Computed values

When hexagonal perovskite rubidium nickel trichloride is calculated with r²SCAN+U, the elastic stiffness constant C11 is 36.7 GPa, the elastic stiffness constant C12 is 12.1 GPa, the elastic stiffness constant C13 is 6.9 GPa, the elastic stiffness constant C33 is 60.9 GPa and the elastic stiffness constant C44 is 1.5 GPa. Measurements on it find a C11 of 37.1 GPa (295 K, Brillouin scattering) and a C33 of 54.2 GPa (at room temperature, by Brillouin scattering).

We ran DFT (r2SCAN) on Ca2 Sr1 Zn2 (P4/mbm) and found that its elastic stiffness constant C11 is 45.0 GPa, its elastic stiffness constant C12 is 14.9 GPa, its elastic stiffness constant C13 is 23.2 GPa, its elastic stiffness constant C33 is 31.6 GPa, its elastic stiffness constant C44 is 19.9 GPa and its elastic stiffness constant C66 is 14.2 GPa.

We ran DFT (r2SCAN) on In2 O9 Te3 (Pnma) and found that its elastic stiffness constant C44 is 28.6 GPa, its elastic stiffness constant C55 is 37.7 GPa and its elastic stiffness constant C66 is 22.3 GPa.

When Cs2Mg(SCN)4·2H2O (C2/c) is calculated with r²SCAN+rVV10, the elastic stiffness constant C11 is 40.4 GPa, the elastic stiffness constant C12 is 12.6 GPa, the elastic stiffness constant C13 is 12.0 GPa, the elastic stiffness constant C22 is 44.7 GPa, the elastic stiffness constant C23 is 9.6 GPa and the elastic stiffness constant C33 is 27.3 GPa.

We ran DFT (r2SCAN) on La2In8Al (P4/mmm) and found that its elastic stiffness constant C11 is 83.0 GPa, its elastic stiffness constant C12 is 32.6 GPa, its elastic stiffness constant C13 is 41.1 GPa, its elastic stiffness constant C33 is 81.5 GPa, its elastic stiffness constant C44 is 26.5 GPa and its elastic stiffness constant C66 is 24.1 GPa.

When Ru3 W1 (P-6m2) is calculated with DFT (r2SCAN), the elastic stiffness constant C11 is 509 GPa, the elastic stiffness constant C12 is 259 GPa, the elastic stiffness constant C13 is 200 GPa, the elastic stiffness constant C33 is 614 GPa and the elastic stiffness constant C44 is 141 GPa.

When F6 Sn1 Zr1 (P2/c) is calculated with r²SCAN+rVV10, the elastic stiffness constant C44 is 18.5 GPa, the elastic stiffness constant C55 is 35.8 GPa, the elastic stiffness constant C66 is 30.6 GPa, the elastic stiffness constant C15 is -3.0 GPa, the elastic stiffness constant C25 is -0.4 GPa and the elastic stiffness constant C35 is -13.2 GPa.

When Mg2 Sb3 Sr2 (C2/m) is calculated with r²SCAN+rVV10, the elastic stiffness constant C11 is 76.7 GPa, the elastic stiffness constant C12 is 19.1 GPa, the elastic stiffness constant C13 is 19.8 GPa, the elastic stiffness constant C22 is 80.7 GPa, the elastic stiffness constant C23 is 28.5 GPa and the elastic stiffness constant C33 is 71.2 GPa.

When Pd1 Rh1 Te4 (P2/m) is calculated with r²SCAN+rVV10, the elastic stiffness constant C46 is -4.9 GPa.

We ran DFT (r2SCAN) on Bi2 P1 Sc4 Se1 (P2/m) and found that its elastic stiffness constant C11 is 132 GPa, its elastic stiffness constant C12 is 40.3 GPa, its elastic stiffness constant C13 is 55.7 GPa, its elastic stiffness constant C22 is 131 GPa, its elastic stiffness constant C23 is 57.2 GPa and its elastic stiffness constant C33 is 128 GPa.

When S4 Sc3 Y1 (Cmmm) is calculated with DFT (r2SCAN), the elastic stiffness constant C44 is 35.1 GPa, the elastic stiffness constant C55 is 109 GPa and the elastic stiffness constant C66 is 34.5 GPa.

When Ga3 La1 Rh2 (P6/mmm) is calculated with DFT (r2SCAN), the elastic stiffness constant C11 is 142 GPa, the elastic stiffness constant C12 is 110 GPa, the elastic stiffness constant C13 is 110 GPa, the elastic stiffness constant C33 is 213 GPa and the elastic stiffness constant C44 is 47.5 GPa.